First-principles data

Ce4AuCdCu2 in Pmmm, no. 47
functional: PET-OMat-S (machine-learned potential)
incompressibility: 65 GPa

PtIn2 in Fm-3m, no. 225
functional: GGA-PBE
remark: without LO-TO splitting
top zone-centre optical mode: 130 1/cm

Cd4SeTe3 in P3m1, no. 156
functional: PBE0@PBE
computed energy band gap: 1.7 eV

rutile MgF2 in P42/mnm, -1% biaxial strain in the (001) plane
functional: PBE+D3(BJ)
average volume per atom: 11 Å³/atom
lab value: unstrained MgF2 (P42/mnm): volume = 10.87 Å³/atom (diffraction)

HgZnS2 in P3m1, no. 156, +2% uniaxial strain along [11-20], other dimensions held
functional: PET-OMat-S+D3(BJ) (machine-learned potential)
strain energy E_s: 2.399 meV/atom
uniaxial stress σ (positive in tension): 1.657 GPa

GeSi9 in R3m, no. 160
functional: GGA-PBEsol
remark: doubtful: it includes the strain energy of another functional's geometry
heat of formation: 0.0 eV/atom

NbAs in Fm-3m
functional: PET-OMat-S (machine-learned potential)
heat of formation: -0.2 eV/atom

Sc5AlN6 in C2/m, no. 12, +2% biaxial strain in the (001) plane
functional: GGA-PBE
computed energy band gap: 0.2 eV